Computed values

formula & space group & system & theory & result & experiment \\
\hline
InAsSe3 & Cmc21 & - & G0W0 from r2SCAN (with r2SCAN's spin-orbit coupling added) & theoretical G0W0+SOC direct band gap 1.41 eV; theoretical energy of the minimum direct gap above Eg in G₀W₀ with SO coupling 0.37 eV & - \\
Hf2Se3 & No. 12 & - & DFT-r2SCAN & ΔHf -1.43 eV atom⁻¹ & - \\
niobium tetratelluride & No. 124 & - & r2SCAN+rVV10 & B0 42 GPa & - \\
RbCu2I3 & No. 63 & - & GW (G0W0 from HSE06) & theoretical VBM–CBM gap 3.95 eV & - \\
Gd3NCl6 & No. 2 & - & DFT-HSE06 & theoretical VBM–CBM gap 4.94 eV & - \\
CaVO2 & No. 141 & start: HSE06 & spin-polarised G0W0 from HSE06 (with PBEsol+U's spin-orbit coupling added) & Eg (HSE06+G0W0+SOC) 3.77 eV; exchange splitting of the conduction band minimum from G0W0 on top of HSE06 including spin-orbit coupling 0.00 eV; offset of the lowest unoccupied d level above the conduction band edge from HSE06-based G₀W₀ including spin-orbit coupling 0.28 eV & - \\
KRuP & No. 129 & - & the RPA on formation and cohesion (on r2SCAN's orbitals) & RPA formation energy -0.513 eV atom⁻¹ & - \\
Li2SrBr4 & No. 12 & - & DFT-HSE06 & theoretical Eg^dir 5.79 eV & - \\
Cu3SbSe4 & No. 121 & - & DFT-r2SCAN & ΔHf -0.23 eV atom⁻¹ & formation enthalpy -178.6 kJ/mol (powder, 298 K, EMF) \\
SrP(11-20) surface & No. 189 & - & r2SCAN+rVV10 & γ_surf 0.85 J/m2 & - \\
antifluorite disodium oxide(111) surface & - & - & DFT-r2SCAN & γ_surf 0.42 J/m2 & - \\
Bi2Cu4O5 & No. 52 & - & DD-r2SCANH with spin-orbit coupling & theoretical VBM–CBM gap 2.06 eV & - \\
Fe5Ga2Si & No. 139 & - & DFT-r2SCAN & ρ 7.58 g/cm^3; formation energy ΔEcp relative to the most competing phases 45 meV per atom; E_coh 4.33 eV atom⁻¹; density of states at the Fermi level 0.54 per eV per atom & - \\
GdInO3 & P63cm & (11-20) surface & DFT-r2SCAN & ionization potential (IP) 5.86 eV & - \\
Hf6RuGa2(0001) surface & No. 189 & - & DFT-r2SCAN & γ_surf 1.95 J/m2 & - \\
HfVI6 & No. 162 & - & r2SCAN+D4 & largest atomic magnetic moment 2.53 μ_B; spontaneous magnetization 0.00 T; FM stabilisation energy against the most favourable competing order -32.2 meV per magnetic atom & - \\